{"compound": "rhombohedral Hf2NbTi2C5", "space_group": "#160", "method": "PET-OMAD-S (machine-learned potential)", "shear modulus (Hill average) [GPa]": 167.6, "Young's modulus (Hill average) [GPa]": 410.9, "elastic constant C11 [GPa]": 466.1, "elastic constant C12 [GPa]": 135.3, "elastic constant C13 [GPa]": 150.7, "elastic constant C33 [GPa]": 440.5}
{"compound": "HfTiGa2As2", "space_group": "C2", "method": "MACE-MPA-0 (machine-learned potential)", "shear modulus (Hill average) [GPa]": 56.45, "Young's modulus (Hill average) [GPa]": 142.9}
{"compound": "trigonal MgCo6Si4Ge2", "space_group": "#156", "method": "PET-OMat-S (machine-learned potential)", "shear modulus (Hill average) [GPa]": 94.41, "Young's modulus (Hill average) [GPa]": 239.1, "highest zone-centre vibration of the computed cell [cm⁻¹]": 451.1}
{"compound": "tetragonal CrTiHfN3", "space_group": "#107", "method": "MACE-MPA-0 (machine-learned potential)", "shear modulus (Hill average) [GPa]": 98.73, "Young's modulus (Hill average) [GPa]": 258.3, "elastic constant C11 [GPa]": 378.1, "elastic constant C12 [GPa]": 176.4, "elastic constant C13 [GPa]": 126.0, "elastic constant C33 [GPa]": 405.0}
{"compound": "rhombohedral Al2NP", "space_group": "#166", "method": "PET-OMAD-S (machine-learned potential)", "shear modulus (Hill average) [GPa]": 54.34, "Young's modulus (Hill average) [GPa]": 146.2, "elastic constant C11 [GPa]": 206.4, "elastic constant C12 [GPa]": 159.1, "elastic constant C13 [GPa]": 89.33, "elastic constant C33 [GPa]": 336.1}
{"compound": "monoclinic ScIn3O6", "space_group": "#7", "method": "MACE-MPA-0 (machine-learned potential)", "shear modulus (Hill average) [GPa]": 69.34, "Young's modulus (Hill average) [GPa]": 181.9, "highest zone-centre vibration of the computed cell [cm⁻¹]": 581.0, "energy of mixing from In2O3 and Sc2O3 in the Pbcn structure [meV/atom]": 14.52, "Poisson's ratio (Hill average)": 0.312, "longitudinal speed of sound in a polycrystal [km/s]": 6.270}
{"compound": "rhombohedral BiSbSeTe2", "space_group": "#160", "method": "PBE+D3(BJ)", "shear modulus (Hill average) [GPa]": 25.11, "Young's modulus (Hill average) [GPa]": 62.46, "elastic constant C11 [GPa]": 82.12, "elastic constant C12 [GPa]": 21.48, "elastic constant C13 [GPa]": 28.26}
{"compound": "ScGaInAlO6", "space_group": "Cm", "method": "MACE-MPA-0 (machine-learned potential)", "shear modulus (Hill average) [GPa]": 65.15, "Young's modulus (Hill average) [GPa]": 169.4, "highest zone-centre vibration of the computed cell [cm⁻¹]": 729.0, "energy of mixing from Sc2InAlO6 and Ga2InAlO6 in the Cm structure [meV/atom]": -54.65, "Poisson's ratio (Hill average)": 0.300, "longitudinal speed of sound in a polycrystal [km/s]": 6.888}
{"compound": "cubic strontium titanate", "space_group": "#221", "method": "rigid-ion Morse (force field)", "shear modulus (Hill average) [GPa]": 96.33, "Young's modulus (Hill average) [GPa]": 242.9, "elastic constant C11 [GPa]": 255.2, "elastic constant C12 [GPa]": 125.9, "elastic constant C44 [GPa]": 125.9, "measured": "shear modulus = 116.8 GPa, Young's modulus = 285 GPa, C11 = 311.6 GPa (cubic perovskite, single crystal, 295 K, resonant ultrasound spectroscopy), C12 = 105 GPa (cubic), C44 = 124 GPa (cubic perovskite, 298 K)"}
{"compound": "Ge5C3", "space_group": "Cm", "method": "PET-OMat-S (machine-learned potential)", "shear modulus (Hill average) [GPa]": 65.11, "Young's modulus (Hill average) [GPa]": 162.3}
{"compound": "tetragonal Nb2SiC", "space_group": "#123", "method": "PET-OMAD-S (machine-learned potential)", "shear modulus (Hill average) [GPa]": 89.98, "Young's modulus (Hill average) [GPa]": 235.8, "elastic constant C11 [GPa]": 330.4, "elastic constant C12 [GPa]": 198.2, "elastic constant C13 [GPa]": 94.65, "elastic constant C33 [GPa]": 424.6}
{"compound": "luzonite-type InGa3N4", "method": "DFT (PBE)", "shear modulus (Hill average) [GPa]": 84.95, "Young's modulus (Hill average) [GPa]": 215.5, "energy of mixing from GaN and InN in the F-43m structure [meV/atom]": 42.25, "Poisson's ratio (Hill average)": 0.269, "Vickers hardness (empirical estimate) [GPa]": 12.83, "longitudinal speed of sound in a polycrystal [km/s]": 6.593}